Task: estimate the rev-vdW-DF2 result for rhombohedral GeO3Ti (space group R-3).
Answer: enthalpy of formation -2.5 eV atom⁻¹

Task: estimate the PBE+D3(BJ) result for hexagonal Al2B3GaN3P3 (space group P-62m).
Answer: enthalpy of formation -0.3 eV atom⁻¹

Experimentally, O3SrZr (Pnma) has a formation enthalpy of -1767.3 kJ/mol, or -3.6634 eV/atom (298 K).
Task: estimate the GGA-PBE result for tetragonal O3SrZr (space group I4/mcm).
Answer: enthalpy of formation -3.3 eV atom⁻¹

Task: estimate the GGA-PBEsol result for a 2D sheet of Nb2PdS3Se3.
Answer: enthalpy of formation -0.8 eV atom⁻¹

Q: What does GGA-PBE give for rhombohedral InPbTe2 (space group R-3m)?
A: The enthalpy of formation is -0.3 eV atom⁻¹.

Task: estimate the GGA-PBEsol result for monoclinic PPdTe (space group Cm) (remark: doubtful: it includes the strain energy of another functional's geometry).
Answer: enthalpy of formation -0.1 eV atom⁻¹

Q: What does GGA-PBE give for trigonal As5Ga4In2Sb (space group P3m1) (remark: doubtful: it includes the strain energy of another functional's geometry)?
A: The enthalpy of formation is -0.2 eV atom⁻¹.

Task: estimate the PET-OMat-S (machine-learned potential) result for tetragonal C3HfNbTa (space group I4mm).
Answer: enthalpy of formation -0.7 eV atom⁻¹

Q: What does PBE+D3(BJ) give for a 2D sheet of trigonal HfSSe (space group P-3m1) (1 ML)?
A: The enthalpy of formation is -1.4 eV atom⁻¹.

Q: What does RPBE give for Ru3Sb (space group Pm-3m) (remark: doubtful: it includes the strain energy of another functional's geometry)?
A: The enthalpy of formation is 0.4 eV atom⁻¹.

Task: estimate the PET-MAD-S 1.6+D3(BJ) (machine-learned potential) result for monoclinic MoS6W2 (space group Cm).
Answer: enthalpy of formation -1.0 eV atom⁻¹

Task: estimate the MACE-MPA-0 (machine-learned potential) result for orthorhombic C5Ge3Si6Sn2 (space group Imm2).
Answer: enthalpy of formation 0.4 eV atom⁻¹

Task: estimate the r²SCAN result for hexagonal Re2Zr (space group P63/mmc).
Answer: enthalpy of formation -0.4 eV atom⁻¹

Q: What does PBE+D3 give for monoclinic ordered BiSbSe1.5Te1.5 (space group C2/m)?
A: The enthalpy of formation is -0.3 eV atom⁻¹.

Q: What does GGA-PBE give for trigonal AlBiV (space group P3112)?
A: The enthalpy of formation is 0.2 eV atom⁻¹.

Task: estimate the GGA-PBEsol result for hexagonal BrCa2Sb (space group P-6m2).
Answer: enthalpy of formation -1.3 eV atom⁻¹

In the lab, GaAs (F-43m) shows a formation enthalpy of -71 kJ/mol (298 K).
Q: What does GGA-PBEsol give for wurtzite GaAs (space group P63mc)?
A: The enthalpy of formation is -0.3 eV atom⁻¹.

Task: estimate the GGA-PBE result for orthorhombic NbSi4Ti (space group F222).
Answer: enthalpy of formation -0.5 eV atom⁻¹

Q: What does revPBE give for monoclinic ordered Si0.25Ge0.75O2 (space group C2) (remark: doubtful: it includes the strain energy of another functional's geometry)?
A: The enthalpy of formation is -1.5 eV atom⁻¹.

In the lab, AgSc (Pm-3m) shows a formation enthalpy of -52.5 kJ/mol.
Task: estimate the MACE-MPA-0 (machine-learned potential) result for B2 AgSc.
Answer: enthalpy of formation -0.3 eV atom⁻¹

Experimentally, BaSi2 (Pnma) has a formation enthalpy of -140 kJ/mol (powder, Knudsen effusion vapour pressures).
Q: What does PET-MAD-S 1.6 (machine-learned potential) give for tetragonal BaSi2 (space group I41/amd)?
A: The enthalpy of formation is -0.4 eV atom⁻¹.

Task: estimate the SevenNet-l3i5 (machine-learned potential) result for orthorhombic ordered Zr0.5Ti0.5Si2 (space group F222).
Answer: enthalpy of formation -0.6 eV atom⁻¹

Task: estimate the GGA-PBE result for cubic MnPtSb (space group F-43m).
Answer: enthalpy of formation -0.4 eV atom⁻¹

Q: What does SevenNet-0 (machine-learned potential) give for monoclinic ordered Sc0.25In0.25Al0.25Ga0.25N (space group P2/m)?
A: The enthalpy of formation is -0.7 eV atom⁻¹.